Calculated properties

r²SCAN+rVV10 predicts that CoMoB (Pnma) has a formation energy of -0.4 eV/atom. GGA-PBE predicts that Ru$_2$FeTa (Fm$\bar{3}$m) has a net magnetic moment of 1.2 μB/atom. r²SCAN+rVV10 gives 4H-strontium manganite a density of 5.53 g/cm³, an energy above competing phases of -48 meV/atom and a cohesive energy of 5.50 eV/atom. r²SCAN predicts that Ni$_2$VTaB$_6$ (Amm2) has a largest atomic moment of 0.15 μB, a magnetisation of 0.00 T, a size of the spin polarisation at Fermi level of 0.0 % and a lead of parallel spins over the best other order of -0.2 meV per magnetic atom. In the lab, MoThB4 (Cmmm) shows a volume of 11.35 Å³/atom (diffraction). GGA-PBE gives MoThB$_4$ (Cmmm) a volume of 11 Å³/atom. GGA-PBE gives Ru$_4$ReTa$_5$ (R$\bar{3}$m) a calculated band gap of 0.0 eV. r²SCAN+rVV10 predicts that PtS$_2$O$_7$ (Pnc2) has a volume of 17 Å³/atom. r²SCAN predicts that Ni$_2$ScGe$_3$ (I4/mmm) has a density of 6.80 g/cm³, an energy above competing phases of 31 meV/atom, a cohesive energy of 4.66 eV/atom and a states at Fermi level of 0.47 per eV per atom. GGA-PBE predicts that Co$_4$Cu$_3$O$_{12}$ (Im$\bar{3}$) has a largest atomic moment of 0.93 μB, a magnetisation of 0.38 T, a size of the spin polarisation at Fermi level of 25 % and a lead of parallel spins over the best other order of 36 meV per magnetic atom. When HfF4 (C2/c) is measured, the density is 7.1 g/cm³ and the cohesive energy is 5.97 eV per atom (heats of formation). GGA-PBE predicts that hafnium(IV) fluoride (Pnma) has a density of 6.49 g/cm³, an energy above competing phases of 28 meV/atom and a cohesive energy of 5.90 eV/atom. r²SCAN+U predicts that Mn$_3$Na$_2$I$_8$ (R$\bar{3}$m) has a largest atomic moment of 4.65 μB, a magnetisation of 0.00 T and a lead of parallel spins over the best other order of -1 meV per magnetic atom. GGA-PBE predicts that PtEuSi (P2$_1$3) has a formation energy of -1.1 eV/atom. GGA-PBEsol gives zinc metaborate (I$\bar{4}$) (compare: mixture) a volume in PBEsol of 8.29 Å³ per atom and a formation energy in PBEsol of -2.211 eV per atom. r²SCAN predicts that CoMo$_3$Zr$_2$ (R$\bar{3}$m) has a volume of 17 Å³/atom. r²SCAN+U gives RuNiYNaO$_6$ (P2$_1$) (element: Na) a mean voltage of taking out all its Na of 3.69 V. r²SCAN+rVV10 gives TlSbS2 (P-1) (no spin) a formation energy of -0.4 eV/atom. r²SCAN predicts that LiDySb2 (P4/nmm) has an energy given off on taking up O2 of 9.53 eV per molecule and a mass that the first step takes up as O2 of 2.6 %. r²SCAN predicts that Rh2Pt7B (P63/mmc) has a magnetisation of 0.18 T, a size of the spin polarisation at Fermi level of 13 % and a lead of parallel spins over the best other order of 1 meV per magnetic atom. HSE predicts that AuTlF$_4$ (P3$_1$) has a calculated least direct gap of 3.09 eV. r²SCAN+rVV10 predicts that zinc tin antimonide (I$\bar{4}$2d) has a net magnetic moment of 0.0 μB/atom. GGA-PBE gives FeTc$_2$Si (Fm$\bar{3}$m) a density of 8.92 g/cm³, an energy above competing phases of -5 meV/atom, a cohesive energy of 6.10 eV/atom and a states at Fermi level of 0.63 per eV per atom. As measured, Pd3Cs2S4 (C2/m) has a volume of 25.94 Å³/atom (diffraction). r²SCAN gives Pd$_3$Cs$_2$S$_4$ (Fmmm) a volume of 27 Å³/atom. GGA-PBE predicts that Os$_2$SbPTe$_2$ (P2$_1$) (no spin) has a volume of 21 Å³/atom. r²SCAN gives PbZnPt (Pnma) a density of 13.44 g/cm³, an energy above competing phases of 129 meV/atom, a cohesive energy of 3.62 eV/atom and a states at Fermi level of 0.37 per eV per atom. r²SCAN+rVV10 gives NaZnPSe4 (I-4) a volume of 27 Å³/atom. r²SCAN predicts that (H$_3$O)Na$_3$(SO$_4$)$_2$·H$_2$O (P1) has a volume of 13 Å³/atom. HSE gives MgHgSe$_2$O$_6$ (P2$_1$/c) a calculated band gap of 4.5 eV. GGA-PBE predicts that NdMn2SiC (Cmcm) has a density of 6.73 g/cm³, an energy above competing phases of -45 meV/atom and a states at Fermi level of 0.57 per eV per atom. r²SCAN+rVV10 predicts that CrRbTe$_2$ (P$\bar{3}$m1) has a calculated least direct gap of 1.24 eV. r²SCAN+rVV10 predicts that Pb$_2$Rb$_2$S$_3$ (I2$_1$3) has a net magnetic moment of 0.0 μB/atom. r²SCAN+U gives U$_2$NaO$_6$ (R3) a density of 7.04 g/cm³ and an energy above competing phases of 54 meV/atom. r²SCAN+U gives MnFe3O5 (Cmcm) a calculated band gap of 0.6 eV.